Calculated properties

With PBE, we obtain for Cd2BiNTe6 in P31m a theoretical electronic band gap of 0.0 eV. With PBEsol, we obtain for FeB-type titanium monosilicide in Pnma, orthorhombic (+2% biaxial strain in the (001) plane) an atomic volume of 15 Å³ per atom. Calculations on ordered AlAs0.75Sb0.25 in Pmm2, orthorhombic (-2.4% biaxial strain in the (100) plane, other dimensions held) with PBE yield a mean nearest-neighbour distance of 2.466 Å, a shortest Sb–neighbor distance in the first coordination shell of 2.607 Å and a longest Sb bond length in the first coordination shell of 2.613 Å. Calculations on hexagonal diamond elemental tin in P6_3/mmc, hexagonal with PBEsol yield a lowest zone-center optical phonon frequency (negative if imaginary) of 24.98 cm-1. With revPBE, we obtain for TaScC2 in R-3m, rhombohedral a ΔHf of -0.8 eV per atom. Calculations on MnFe3Co2Ni2 in Fmmm with PET-OMat-S (machine-learned potential) yield a ΔHf of 0.0 eV per atom. Calculations on Zn2SnHfO6 in R3 with PBE yield an atomic volume of 12 Å³ per atom. With AM05, we obtain for Co3Nb3GeSi2 in P-6, hexagonal an atomic volume of 13 Å³ per atom. With SevenNet-l3i5 (machine-learned potential), we obtain for Al2GaP2As in Cm, monoclinic an atomic volume of 22 Å³ per atom. Calculations on WSnSe4 in P-3m1, trigonal with rev-vdW-DF2 yield a ΔHf of -0.2 eV per atom. With SevenNet-l3i5 (machine-learned potential), we obtain for Ta4CN3 in Pm-3m a lowest zone-center optical phonon frequency (negative if imaginary) of -66.16 cm-1. Calculations on Ni2CoSi6 in I4/mmm, tetragonal with MS2 yield a theoretical electronic band gap of 0.0 eV. Calculations on ZrPbS in P4/nmm (-4.5% biaxial strain in the (001) plane, other dimensions held) with r2SCAN+rVV10 yield a DOS(EF) of 0.351 states/eV per atom. Calculations on a sheet of ZnPbTe2 (+1% biaxial strain in its plane) with PBE (remark: without LO-TO splitting) yield a highest optical phonon frequency at Γ of 190 cm-1. With r2SCAN+D3(BJ), we obtain for Al3As2Sb in P3m1, trigonal (+1% biaxial strain in the (0001) plane) a hole eff. mass (directional harmonic avg.) of 0.304 m0, an E(ε) − E(0) of 2.323 meV/atom and a mean biaxial stress (tension positive) of 1.525 GPa. With PBEsol, we obtain for CsCl-type FeV (-0.5% biaxial strain in the (001) plane) an average DOS within approximately ±0.2 eV of the Fermi level of 1.337 states/eV per atom, a mean Fermi velocity ⟨vF⟩ of 2.802 10⁵ m/s, a spin polarization ratio near the Fermi energy of 62.22 %, a maximum site-projected spin moment of 0.912 μ_B, an E(ε) − E(0) of 0.339 meV/atom and a mean biaxial stress (tension positive) of -0.959 GPa. As measured, unstrained FeV (CsCl type, ordered, Pm-3m) has an ordered moment of 1.14 μB (for Fe, approximate, derived from sublattice moments of 80% ordered sample). With PBE, we obtain for Ni (nickel) (-2.25% uniaxial strain along [110]) a net magnetization of 0.7 Bohr magnetons per atom. In experiments on unstrained Ni (Fm-3m), the saturation moment per atom is 0.605 μB (absolute saturation). With SCAN, we obtain for DyTaO4 (dysprosium orthotantalate) in P2/c, monoclinic (-2% uniaxial strain along [010]) (remark: not the ground state) a net magnetization of 0.8 Bohr magnetons per atom. With TPSS, we obtain for LiAuB2Si2 in P-3m1 (remark: doubtful: it includes the strain energy of another functional's geometry) a ΔHf of 0.2 eV per atom. With PET-MAD-S 1.6+D3(BJ) (machine-learned potential), we obtain for ordered GaSe0.5S0.5 in R3m, rhombohedral (remark: without LO-TO splitting) a highest optical phonon frequency at Γ of 340 cm-1. In the lab, GaSe0.5S0.5 (alloy, layered hexagonal, P63/mmc) shows a highest zone-centre phonon of 340 cm⁻¹ (Raman spectroscopy). Calculations on WTaB4 in P-6m2, hexagonal with PET-OMat-S (machine-learned potential) yield a lowest zone-center optical phonon frequency (negative if imaginary) of 87.68 cm-1. With SCAN, we obtain for InBSb2 in P-4m2, tetragonal (remark: doubtful) an average DOS within approximately ±0.2 eV of the Fermi level of 0.096 states/eV per atom. With PBEsol, we obtain for RuSi (ruthenium monosilicide) in Fm-3m, cubic an atomic volume of 14 Å³ per atom. With r²SCAN, we obtain for Ge2N2O in Cmc2_1, orthorhombic an atomic volume of 14 Å³ per atom. When it is measured, the volume is 13.68 Å³/atom (diffraction). Calculations on FeIrCTe in Pmn2_1, orthorhombic with HSE06 yield a maximum site-projected spin moment of 2.631 μ_B. Calculations on GaIn2P3 in Imm2, orthorhombic with WC yield a theoretical lowest direct band-gap energy E_dir of 0.793 eV. Calculations on SnZn2Cd in F-43m, cubic with PET-OMat-S (machine-learned potential) yield an atomic volume of 21 Å³ per atom. Calculations on Al2GaN3 in Immm, orthorhombic (+1.6% uniaxial strain along [100], other dimensions held) with r²SCAN yield a theoretical electronic band gap of 3.3 eV. In experiments on Al2GaN3 (alloy, P63mc), the band gap is 4.87 eV (film, optical transmittance and reflectance). With PBE, we obtain for rock-salt HfC in Fm-3m an atomic volume of 13 Å³ per atom. Calculations on ordered PbS0.5Se0.5 in R-3m, rhombohedral with PET-OMat-S (machine-learned potential) yield an atomic volume of 29 Å³ per atom. Calculations on ordered SnS0.5Se0.5 in Amm2, orthorhombic (on the lattice of Pb2SSe) with r2SCAN+rVV10 yield a hole eff. mass (directional harmonic avg.) of 0.156 m0. Calculations on 4H-Ge in P63/mmc (+3.38% shear strain between [1-100] and [0001]) with PET-OMat-S (machine-learned potential) (remark: without LO-TO splitting) yield a highest optical phonon frequency at Γ of 278 cm-1. When unstrained Ge (diamond, Fd-3m) is measured, the highest zone-centre phonon is 300.7 cm⁻¹ (single crystal, 298 K, Raman scattering).